First-principles data

Crystal, Space group, Case, Functional, Remark, Calculated band gap [eV], lab value
rhombohedral Ga3InO6, R3, -, HSE06@PBE, -, 3.80, (In0.25Ga0.75)2O3 (alloy): band gap 4.55 eV (film)
monoclinic Cu2NiPt, C2/m, -, DFT-PBEsol, -, 0.00, -
rhombohedral STeW, R3m, "2D sheet, 1 layer", DFT-PBE, -, 1.33, -
brucite H2MgO2, P-3m1, "2D sheet, 5 layers", HSE06@PBE, -, 5.05, -
(110) zinc-blende aluminum monophosphide surface, -, 9.7 Å film, HSE06@PBE, -, 1.74, "bulk AlP (F-43m): band gap 2.45 eV (300 K, indirect)"
zinc-blende aluminium arsenide, -, -, HSE06@PBE, -, 2.09, "band gap 2.1 eV (zinc blende, photoresponse of surface barrier contact)"
(100) tetragonal germanium(IV) oxide surface, -, 4.5 Å film, HSE06@PBE, -, 4.14, "bulk GeO2 (rutile, P42/mnm): band gap 4.68 eV"
alpha-CsPbI3, Pm-3m, -, HSE06+D3(BJ), -, 1.86, -
rhombohedral HfO3Sn, R-3, -, DFT (LDA), -, 2.25, -
thorite (thorium(IV) silicate), -, -, DFT-r2SCAN, -, 5.62, -
monoclinic zinc tin trioxide (ZnSnO3), C2/m, "(001) face, 12.0 Å film", HSE06@PBE, -, 3.02, "bulk ZnSnO3 (R-3): band gap 3.7 eV (powder, optical absorption)"
ZrTiSnSe6, Cm, -, DFT (LDA), -, 0.00, -
Zr2Fe, I4/mcm, -, WC, -, 0.00, "band gap 0 eV (C16, a metal, no gap)"
BiSb5Se2Te7, Cm, -, HSE06@PBE, -, 0.36, -
spinel magnesium indate, Fd-3m, -, HSE06@PBE, -, 3.25, -
GaAlO3, R-3, -, GW (G₀W₀@PBE), -, 6.35, "GaAlO3 (alloy, R-3c): band gap 6.45 eV (film, XPS energy-loss onset)"
tetragonal silver monoiodide, P4/nmm, "2D sheet, 3 layers", DFT-HSE06, -, 2.53, "bulk AgI (wurtzite, P63mc): band gap 2.8 eV (300 K)"
(010) orthorhombic calcium dichloride surface, Pnnm, 16.2 Å film, HSE06@PBE, -, 6.84, "bulk CaCl2 (Pnnm): band gap 10.5 eV (single crystal, XPS and quantum yield)"
rhombohedral GeSe, R3m, -, DFT-HSE06, doubtful, 0.43, GeSe (Pnma): band gap 1.2 eV (optical)
LaY3Sc4O12, Pm, -, HSEsol, -, 6.13, -
(11-20) rhombohedral As3In5P2 surface, R3m, 8.6 Å film, DFT-r2SCAN, -, 1.25, "As3In5P2 (alloy, F-43m): band gap 0.79 eV (film, 77 K, photoluminescence)"
monoclinic PtSe4Ta, C2/c, -, optB88-vdW, -, 0.00, -
PdTe2, P-3m1, -, WC, -, 0.00, "band gap 0 eV (C6, a metal, no gap)"
wurtzite InN, P63mc, -, PBE+D3(BJ), -, 0.00, "band gap 0.7 eV (wurtzite, 298 K, approximate)"
monoclinic HfMoO5, Pm, -, SCAN, -, 0.70, -
orthorhombic HfO8Si3, Pmmm, -, PBE0@PBE, -, 4.40, -
Al3NP2, P3m1, "(11-20) surface, 3.6 Å film", DFT-PBEsol, -, 1.80, -
monoclinic SSeZr, C2/m, "2D sheet, 2 layers", DFT (LDA), -, 0.61, "SSeZr (P-3m1): band gap 1.46 eV (single crystal, n-type, approximate)"
(110) orthorhombic CoO4Sb surface, Imma, 8.4 Å film, HSE03, -, 2.69, -
Bi4Sb2S9, -, sheet, DFT-PBEsol, -, 0.64, -
monoclinic AlGa3N4, Cm, -, DFT-HSE06, -, 3.69, "Al0.25Ga0.75N (alloy): optical gap 4.2 eV (film, nanostructure, 10 K, approximate absorption edge, waveguide layer in GaN quantum dot heterostructure, photoluminescence excitation)"
GaAs, -, "(10-10) film, about 10 Å thick, with P for the outermost As", DFT (LDA), -, 1.11, -